1. Cs2PdS2 [Immm]: r²SCAN+D3(BJ)-ATM computed smallest direct gap 1.686 eV
2. tetradymite Bi₂Te₂S, +2.25% shear strain between [1-100] and [0001]: evGW0@r²SCAN computed smallest direct gap 0.737 eV; vs observed: unstrained Bi2Te2S (R-3m): band gap 0.22 eV (polycrystal, from the Seebeck coefficient against temperature)